Experiment gives CaZn2N2 (P-3m1) a band gap of 1.8 eV (trigonal P-3m1, powder, 300 K, diffuse reflectance).
Q: What does G0W0@PBE give for CaZn2N2 (P-3m1, #164) (on the r2SCAN structure)?
A: The calculated minimum direct band gap is 1.90 eV.

Q: What does HLE17 give for hexagonal lanthanum oxysulphide (on the r2SCAN structure)?
A: The calculated minimum direct band gap is 3.03 eV.

Q: What does GW (G0W0@HSE06) give for IrBiAs (P2_1/c, #14)?
A: The calculated minimum direct band gap is 0.50 eV, the calculated electronic band gap Eg with SOC included is 0.31 eV and the calculated direct band gap with SOC is 0.42 eV.

Experimentally, Cu2GeS3 (Cc) has a band gap of 1.59 eV (exciton photoluminescence).
Q: What does G0W0@PBE give for monoclinic Cu2GeS3 (Cc) (on the r2SCAN structure)?
A: The calculated minimum direct band gap is 0.73 eV.

Q: What does HSE give for Tl2Fe3S4 (Ibam, #72)?
A: The calculated minimum direct band gap is 1.78 eV and the calculated electronic band gap Eg with SOC included is 1.75 eV.

Measurements on BaV2O5(SeO3) (Pnma) find a band gap of 2.13 eV (powder, UV-vis diffuse reflectance).
Task: estimate the G0W0@PBE result for BaV2O5(SeO3) (Pnma, #62) (on the r2SCAN structure).
Answer: calculated minimum direct band gap 3.51 eV

Q: What does G0W0@r²SCAN give for Tl2Hg3S4 (C2/c, #15) (on the r2SCAN+rVV10 structure)?
A: The calculated minimum direct band gap is 2.62 eV.

Q: What does r²SCAN+rVV10 give for Sr4PSe2 (Cmcm, #63)?
A: The calculated minimum direct band gap is 0.41 eV.

Q: What does G0W0@r²SCAN, plus r²SCAN's shift by spin-orbit coupling give for RbAg2SbS4 (P3221) (on the r2SCAN+rVV10 structure)?
A: The calculated minimum direct band gap is 2.21 eV.

Q: What does HSE give for Cs2NaPa3S8 (R3m, #160)?
A: The calculated minimum direct band gap is 0.28 eV.

Experiment gives Sn3N4 (Fd-3m) a band gap of 1.6 eV (powder, soft X-ray absorption and emission spectroscopy).
Q: What does an optimally tuned hybrid with spin-orbit coupling give for spinel tritin tetranitride (on the r2SCAN structure)?
A: The calculated minimum direct band gap is 1.56 eV.

Task: estimate the GW (G0W0@r²SCAN) result for Cu2CdGeSeS3 (Cm, #8).
Answer: calculated minimum direct band gap 1.35 eV, calculated electronic band gap Eg with SOC included 1.35 eV and calculated direct band gap with SOC 1.35 eV

Q: What does HSE give for TlSrFe2Br8 (P1)?
A: The calculated minimum direct band gap is 1.54 eV and the calculated electronic band gap Eg with SOC included is 1.52 eV.

When RuSe2 (Pa-3) is measured, the band gap is 0.76 eV (single crystal, optical absorption).
Q: What does GW (G0W0@r²SCAN) give for cubic ruthenium diselenide?
A: The calculated minimum direct band gap is 1.00 eV, the calculated electronic band gap Eg with SOC included is 0.73 eV and the calculated direct band gap with SOC is 0.93 eV.

Q: What does GW (G0W0@r²SCAN) give for Ag2In2Te3Se (C2, #5)?
A: The calculated minimum direct band gap is 1.06 eV, the calculated electronic band gap Eg with SOC included is 0.92 eV and the calculated direct band gap with SOC is 0.92 eV.

Experiment gives Cu2SiS3 (Cc) a band gap of 2.56 eV (powder).
Q: What does GW (G0W0@r²SCAN) give for monoclinic Cu2SiS3 (Cc)?
A: The calculated minimum direct band gap is 2.44 eV, the calculated electronic band gap Eg with SOC included is 2.44 eV and the calculated direct band gap with SOC is 2.44 eV.

When Ru2Ge3 (P-4c2) is measured, the band gap is 0.34 eV (high-temperature, thermal gap).
Task: estimate the G0W0@r²SCAN result for tetragonal Ru2Ge3 (on the r2SCAN structure).
Answer: calculated minimum direct band gap 0.61 eV

Task: estimate the r²SCAN+rVV10 result for ThICl (P2_1/m, #11).
Answer: calculated minimum direct band gap 0.44 eV

Task: estimate the GW (G0W0@r²SCAN) result for copper(I) tetracyanoborate (P-43m, #215).
Answer: calculated minimum direct band gap 5.72 eV, quasi-particle pole strength at the valence band top 0.65, Z_CBM 0.77, calculated electronic band gap Eg with SOC included 5.54 eV and calculated direct band gap with SOC 5.64 eV

In the lab, PtAs2 (Pa-3) shows a band gap of 0.5 eV (polycrystal, thermal gap, approximate, sintered sample, resistivity vs temperature).
Q: What does GW (G0W0@r²SCAN) give for pyrite-type platinum diarsenide?
A: The calculated minimum direct band gap is 1.24 eV, the calculated electronic band gap Eg with SOC included is 0.50 eV and the calculated direct band gap with SOC is 1.17 eV.

As measured, RuTe2 (Pa-3) has a band gap of 0.39 eV (single crystal, optical absorption).
Q: What does GW (G0W0@r²SCAN) give for marcasite-type ruthenium ditelluride (Pnnm, #58)?
A: The calculated minimum direct band gap is 1.43 eV, the quasi-particle pole strength at the valence band top is 0.78, the Z_CBM is 0.74, the calculated electronic band gap Eg with SOC included is 0.75 eV and the calculated direct band gap with SOC is 1.48 eV.

Q: What does GW (G0W0@r²SCAN) give for Ag2InGaTe2Se2 (C2)?
A: The calculated minimum direct band gap is 1.31 eV, the calculated electronic band gap Eg with SOC included is 1.18 eV and the calculated direct band gap with SOC is 1.18 eV.

Task: estimate the GW (G0W0@r²SCAN) result for Cu2B2SeS3 (C2, #5).
Answer: calculated minimum direct band gap 2.70 eV, calculated electronic band gap Eg with SOC included 2.69 eV and calculated direct band gap with SOC 2.69 eV

When KCu3S2 (C2/m) is measured, the band gap is 1.46 eV (powder, UV-vis absorption).
Task: estimate the G0W0@r²SCAN, plus r²SCAN's shift by spin-orbit coupling result for KCu3S2 (C2/m, #12) (on the r2SCAN structure).
Answer: calculated minimum direct band gap 1.61 eV

Experimentally, CuInTe2 (I-42d) has a band gap of 0.98 eV (chalcopyrite) and a band gap of 0.95 eV (chalcopyrite, 298 K).
Q: What does GW (G0W0@r²SCAN) give for chalcopyrite copper indium ditelluride?
A: The calculated minimum direct band gap is 0.96 eV, the calculated electronic band gap Eg with SOC included is 0.78 eV and the calculated direct band gap with SOC is 0.78 eV.

Task: estimate the HSE result for SrPbZn2F8 (I-4).
Answer: calculated minimum direct band gap 6.55 eV

Task: estimate the HSE result for GdNb2O6 (P-1, #2).
Answer: calculated minimum direct band gap 1.31 eV

Measurements on LaBr3 (P63/m) find a band gap of 5.9 eV.
Task: estimate the G0W0@HSE06 result for hexagonal lanthanum tribromide (on the r2SCAN+rVV10 structure).
Answer: calculated minimum direct band gap 5.87 eV

Task: estimate the MS2 result for 3R-copper indium oxide.
Answer: calculated minimum direct band gap 1.18 eV

Q: What does GW (G0W0@r²SCAN) give for Cu2ZnSiSeS3 (Cm, #8)?
A: The calculated minimum direct band gap is 2.34 eV, the calculated electronic band gap Eg with SOC included is 2.33 eV and the calculated direct band gap with SOC is 2.33 eV.

Experiment gives CuAlTe2 (I-42d) a band gap of 2.06 eV.
Task: estimate the G0W0@PBE result for chalcopyrite copper aluminium ditelluride (on the r2SCAN+rVV10 structure).
Answer: calculated minimum direct band gap 2.26 eV

Q: What does GW (G0W0@r²SCAN) give for double perovskite LiLa2TaO6?
A: The calculated minimum direct band gap is 6.18 eV, the calculated electronic band gap Eg with SOC included is 6.11 eV and the calculated direct band gap with SOC is 6.14 eV.